Simulation summary

* VMn$_{2}$Ga (Fm$\bar{3}$m): PBEsol (remark: doubtful) net moment 0.48 μB/atom; vs observed: net moment 0.47 μB/atom (at 5 K, on a polycrystal)
* Ruddlesden–Popper NaPrTiO$_{4}$, (100)-oriented surface, d$_{slab}$ = 3.7 Å: HSE06 net moment 0.29 μB/atom
* VNbO$_{4}$ (I4$_{1}$/a): HISS net moment 0.33 μB/atom
* NiAgCu$_{3}$ (Cm): PBEsol net moment 0.00 μB/atom
* Ta5Nb2Ni6, (10-11) film, about 8 Å thick (on the ordered crystal's own axes), with Ti for the outermost Nb: HSE06 net moment 0.28 μB/atom
* KMnSbI6 (P312), (11-20) surface, 7.6 Å film: r2SCAN net moment 0.56 μB/atom
* double perovskite MoFeSr2O6(100) slab (I4/m), 5.5 Å thick film: PBEsol+SOC net moment 0.40 μB/atom
* Cr$_{4}$GeC$_{2}$As (P$\bar{6}$m2): OFR2 net moment 0.46 μB/atom
* Co$_{2}$PtNi$_{3}$ (Amm2), (010)-oriented surface, d$_{slab}$ = 7.7 Å: HSEsol (remark: doubtful: the run may have ended in a false, metastable or unconverged electronic or spin state) net moment 1.18 μB/atom
* LiMnIrO$_{6}$ (P312), (11$\bar{2}$0)-oriented surface, d$_{slab}$ = 10.0 Å: HSE06 net moment 0.44 μB/atom
* PdSnSe$_{2}$, (11$\bar{2}$0)-oriented slab, thickness ≈ 8 Å, indices referred to the ordered cell, Fe substituted for the outermost Sn: r2SCAN net moment 0.36 μB/atom
* LaCo$_{2}$AsN (Cmcm), (100)-oriented surface, d$_{slab}$ = 7.5 Å: PBEsol net moment 0.11 μB/atom
* CrRh$_{3}$ (P6$_{3}$/mmc): r2SCAN (remark: doubtful) net moment 0.40 μB/atom
* YMoO$_{3}$ (Pnma), (100)-oriented surface, d$_{slab}$ = 11.8 Å: HSE06 (remark: not the ground state) net moment 0.60 μB/atom
* V$_{2}$TiO$_{5}$ (Cmcm), (010)-oriented surface, d$_{slab}$ = 9.6 Å: r2SCAN net moment 0.50 μB/atom
* RbCrSe$_{2}$ (R$\bar{3}$m), (11$\bar{2}$0)-oriented surface, d$_{slab}$ = 7.6 Å: optB88-vdW net moment 0.75 μB/atom
* LiCe$_{2}$O$_{3}$H (Immm), (100)-oriented surface, d$_{slab}$ = 5.2 Å: BEEF-vdW net moment 0.25 μB/atom
* FeCo$_{4}$, (0001)-oriented slab, thickness ≈ 8 Å, indexed as {111} in the underlying cubic cell, Pt substituted for the outermost Co: PBEsol net moment 1.57 μB/atom
* MnCr2O8 (P-3): HISS net moment 0.27 μB/atom
* NaCrF$_{6}$ (Fm$\bar{3}$m): LDA net moment 0.12 μB/atom
* FePt$_{2}$Pd$_{2}$Ni$_{3}$ (P2/m): HSE06 net moment 0.96 μB/atom
* Cr$_{2}$ZrS$_{4}$, (001)-oriented slab, thickness ≈ 11 Å, indices referred to the ordered cell, Se substituted for the outermost S: HSE06 net moment 0.46 μB/atom
* cotunnite-type MnF2 (Pnma), (001) surface, 13.7 Å film: PBEsol (remark: not the ground state) net moment 1.67 μB/atom
* CrFe$_{2}$Pd$_{8}$ (C2/m), (100)-oriented surface, d$_{slab}$ = 13.2 Å: r2SCAN (remark: not the ground state) net moment 1.15 μB/atom
* Fe$_{5}$PtPd$_{4}$ (P4/mmm), (101)-oriented surface, d$_{slab}$ = 10.6 Å: HSE06 (remark: doubtful: the run may have ended in a false, metastable or unconverged electronic or spin state) net moment 1.83 μB/atom
* IrCo (Pnma), (010)-oriented surface, d$_{slab}$ = 8.4 Å: r2SCAN net moment 1.17 μB/atom
* NiAsO4 (I41md), (110) surface, 13.2 Å film: r²SCAN+rVV10 net moment 0.17 μB/atom
* CrAsTe (Pca2$_{1}$), (100)-oriented surface, d$_{slab}$ = 12.6 Å: LDA net moment 1.00 μB/atom
* L12 FePd$_{3}$ (Pm$\bar{3}$m): PBEsol net moment 1.08 μB/atom; vs observed: saturation moment per atom 1.09 μB (experimental moment per formula unit)
* Ru$_{5}$Co$_{3}$ (P3m1): r2SCAN net moment 0.65 μB/atom
* K$_{2}$VBr$_{6}$ (C2/m), (001)-oriented surface, d$_{slab}$ = 5.9 Å: PBEsol net moment 0.11 μB/atom
* Fe$_{3}$In (P6$_{3}$/mmc), (0001)-oriented surface, d$_{slab}$ = 8.4 Å: r2SCAN net moment 2.06 μB/atom